Calculated properties

According to DFT (PBEsol), Ni3Ru4 (I4/mmm, #139) has a mean density of states in a window of roughly ±0.2 eV centred on E_F of 1.280 states/eV per atom.

According to SevenNet-0 (machine-learned potential), AuSn2 (Fm-3m, #225) has a lowest zone-center optical phonon frequency (negative if imaginary) of 80.80 cm^-1.

At the PET-OMAD-S (machine-learned potential) level, a two-dimensional structure of molybdenum disulfide (uniaxially strained in-plane by -0.8%, normal to a shortest lattice vector) (remark: without LO-TO splitting) shows an ω_max(Γ) of 463 cm^-1.

According to DFT-LDA, Ir2Au2Ga3Sn3 (Pm) has an atomic volume of 18.9 Å^3/atom.

According to PET-OMat-S (machine-learned potential), LiBiCl6 (R-3, #148) (uniaxial ε_[0001] = +2%, ε_⊥ = 0) has a lowest zone-center optical phonon frequency (negative if imaginary) of -52.64 cm^-1.

According to MACE-MPA-0 (machine-learned potential), Mg4Zn3O7 (R-3m, #166) (ordered, space group R-3m, 14% unlike pairs) has an energy per atom referenced to the R3m atomic arrangement of 0.433 meV atom⁻¹.

At the DFT (PBE) level, CdZnSnO4 (Pmma, #51) ((001) plane strained biaxially by -1.6%) shows a computed direct band gap of 0.458 eV.

At the PET-OMat-S (machine-learned potential) level, CdHgSe2 (P3m1) (-0.75% uniaxial strain along [1-100]) (remark: without LO-TO splitting) shows an ω_max(Γ) of 169 cm^-1.

At the HSE03 level, manganese phosphorus trisulfide (C2/m, #12) shows a computed band gap of 2.45 eV. Measurements on it find a band gap of 3.0 eV.

At the HSE06 hybrid DFT level, O2-type lithium cobalt oxide (under biaxial strain of -2.25% in the (0001) plane, other dimensions fixed) shows a computed band gap of 4.26 eV.

According to DFT (PBE), ordered Sn0.125Ge0.875 (Cm, #8) (external pressure of 2 GPa) has an atomic volume of 24.6 Å^3/atom.

At the HSE06 hybrid DFT level, LaTaO4 (P21) shows a computed direct band gap of 4.118 eV.

According to DFT (PBE), IrO2 (P42/mnm) (at 2 GPa) has a mean density of states in a window of roughly ±0.2 eV centred on E_F of 0.475 states/eV per atom.

According to r2SCAN meta-GGA, body-centered cubic nickel has a net spin moment of 0.61 μ_B/atom. As measured, Ni (bcc, Im-3m) has a saturation moment per atom of 0.52 μB (film under 3.5 nm thick on GaAs(001)).

According to DFT (PBEsol), Sr2AlTaO6 (C2/m) has a CBM effective mass of 0.77 m_e.

According to PET-OMat-S (machine-learned potential), germanium telluride (F-43m, #216) (remark: doubtful: it includes the strain energy of another functional's geometry) has a relative energy (rocksalt phase = 0) of 244.2 meV atom⁻¹.